First-principles data

compound; space group; system; theory; result; lab value
SrMg16Al12; I-43m; (110) surface; r²SCAN; work function Φ 3.8 eV; -
Ca3(BO3)As; P63/mmc, No. 194; -; HSE06; calculated Eg 3.1 eV; -
CuInTe2; I-42d; no spin; r2SCAN+rVV10; mean atomic volume 30 A^3/atom; CuInTe2 (I-42d): volume 29.33 Å³/atom (diffraction)
CaScNi; Cmcm; -; r²SCAN; calculated Eg 0.0 eV; -